Calculated properties

At the PBE level, GaAlN2 (P3m1, trigonal) (P3m1 ordered phase, 50% dissimilar pairs) shows a lattice parameter a of 3.172 angstrom, a unit-cell parameter c of 20.57 angstrom, a mass per unit volume of 4.623 g/cm^3 and an avg. NN distance rNN of 1.922 angstrom. At the PBE level, Y2CdZrO6 (P21/c) shows a lattice parameter a of 9.135 angstrom, a cell length b of 5.379 angstrom, a unit-cell parameter c of 5.757 angstrom, a mass per unit volume of 5.607 g/cm^3, an avg. NN distance rNN of 2.158 angstrom and a conventional unit cell angle β of 91.12 °. According to PBEsol, Cr2GaC MAX phase (P63/mmc) (+1.5% uniaxial strain along [1-100]) has a lattice parameter a of 2.869 angstrom, a unit-cell parameter c of 12.32 angstrom, a mass per unit volume of 7.081 g/cm^3, an avg. NN distance rNN of 2.115 angstrom, a shortest C–neighbor distance in the first coordination shell of 1.947 angstrom and a largest C–ligand distance in the first coordination shell of 1.961 angstrom. Experimentally, unstrained Cr2GaC (MAX phase, P63/mmc) has a = 2.88, c = 12.61 Å. Experimentally, unstrained Cr2GaC (P63/mmc) has a density of 6.81 g/cm³ (theoretical density from lattice parameters). According to PBE, CoPd (R-3m, rhombohedral) has a lattice parameter a of 2.681 angstrom, a unit-cell parameter c of 25.68 angstrom, a mass per unit volume of 10.31 g/cm^3 and an avg. NN distance rNN of 2.538 angstrom. According to PBE, Ga7CCl12 (R-3, rhombohedral) (at 4 GPa) has a lattice parameter a of 12.55 angstrom, a unit-cell parameter c of 8.812 angstrom, a mass per unit volume of 3.837 g/cm^3, an avg. NN distance rNN of 2.380 angstrom, a shortest C–neighbor distance in the first coordination shell of 2.274 angstrom and a largest C–ligand distance in the first coordination shell of 2.274 angstrom. At the PBEsol level, Zr4TiN5 (R-3m, rhombohedral) ((0001) biaxial strain, ε = +0.5%) shows a lattice parameter a of 3.195 angstrom, a unit-cell parameter c of 38.65 angstrom, a mass per unit volume of 7.039 g/cm^3, an avg. NN distance rNN of 2.240 angstrom, a shortest Zr–neighbor distance in the first coordination shell of 2.258 angstrom and a largest Zr–ligand distance in the first coordination shell of 2.277 angstrom. According to PBEsol, SrBi2O6 (P-31m) (+3% uniaxial strain along [0001]) has a lattice parameter a of 5.551 angstrom, a unit-cell parameter c of 5.506 angstrom, a mass per unit volume of 6.798 g/cm^3, an avg. NN distance rNN of 2.174 angstrom, a shortest O–neighbor distance in the first coordination shell of 2.123 angstrom and a largest O–ligand distance in the first coordination shell of 2.123 angstrom. Experimentally, unstrained SrBi2O6 (P-31m) has a = 5.541, c = 5.34 Å (diffraction). According to PBEsol, LaCo2B2 (I4/mmm) has a lattice parameter a of 3.565 angstrom, a unit-cell parameter c of 10.13 angstrom, a mass per unit volume of 7.183 g/cm^3 and an avg. NN distance rNN of 2.187 angstrom. In experiments on it, a = 3.61, c = 10.2 Å (ThCr2Si2 type, polycrystal, powder X-ray diffraction). At the PBE level, InGaPAs (P-4m2, tetragonal) shows a lattice parameter a of 4.127 angstrom, a unit-cell parameter c of 11.75 angstrom, a mass per unit volume of 4.821 g/cm^3 and an avg. NN distance rNN of 2.502 angstrom. According to PBE, In2GaAlSe6 (R3, rhombohedral) has a lattice parameter a of 6.749 angstrom, a unit-cell parameter c of 18.35 angstrom, a mass per unit volume of 5.506 g/cm^3, an avg. NN distance rNN of 2.612 angstrom, a shortest In–neighbor distance in the first coordination shell of 2.702 angstrom and a largest In–ligand distance in the first coordination shell of 2.925 angstrom. According to PBE+D3(BJ), AlBNP (P-6m2, hexagonal) has a lattice parameter a of 3.161 angstrom, a unit-cell parameter c of 6.477 angstrom, a mass per unit volume of 2.453 g/cm^3, an avg. NN distance rNN of 1.825 angstrom, a shortest Al–neighbor distance in the first coordination shell of 1.825 angstrom and a largest Al–ligand distance in the first coordination shell of 1.825 angstrom. According to PBEsol, Hf2Zr2AuCu (C2/m, monoclinic) has a lattice parameter a of 11.68 angstrom, a cell length b of 3.208 angstrom, a unit-cell parameter c of 6.421 angstrom, a mass per unit volume of 11.47 g/cm^3, an avg. NN distance rNN of 2.869 angstrom and a conventional unit cell angle β of 105.6 °. At the PBEsol level, TaSiCSn (Pmm2, orthorhombic) ((001) biaxial strain, ε = -1.6%) shows a lattice parameter a of 2.920 angstrom, a cell length b of 2.997 angstrom, a unit-cell parameter c of 7.368 angstrom, a mass per unit volume of 8.748 g/cm^3, an avg. NN distance rNN of 2.126 angstrom and a shortest Sn–neighbor distance in the first coordination shell of 2.160 angstrom. According to PBEsol, elemental tin (Sn) (P4/nmm, tetragonal) (-1% strain applied along the [001] axis) has a lattice parameter a of 4.214 angstrom, a unit-cell parameter c of 3.072 angstrom, a mass per unit volume of 7.225 g/cm^3, an avg. NN distance rNN of 3.056 angstrom, a shortest Sn–neighbor distance in the first coordination shell of 3.056 angstrom and a largest Sn–ligand distance in the first coordination shell of 3.072 angstrom. In the lab, unstrained Sn (white, tetragonal, I41/amd) shows a density of 7.287 g/cm³. According to PBE+U, BaMn3SnO9 (P-6c2) has a lattice parameter a of 7.137 angstrom and a unit-cell parameter c of 10.38 angstrom. At the PBE level, Ga2PN (P-4m2) shows a lattice parameter a of 3.568 angstrom, a unit-cell parameter c of 5.019 angstrom, a mass per unit volume of 4.794 g/cm^3, an avg. NN distance rNN of 2.128 angstrom, a shortest Ga–neighbor distance in the first coordination shell of 2.068 angstrom and a largest Ga–ligand distance in the first coordination shell of 2.307 angstrom.